First-principles data

ditantalum pentoxide (C2/m), uniaxial strain ε = +1.6% along [010] by PET-MAD-S 1.6 (machine-learned potential) → volume 17 Å³/atom [experiment: unstrained Ta2O5 (Pmmm): volume 12.73 Å³/atom (diffraction)]
TiZrSi2 (Pmc2_1) by PBEsol (remark: doubtful) → density of states at the Fermi level 0.281 states/eV per atom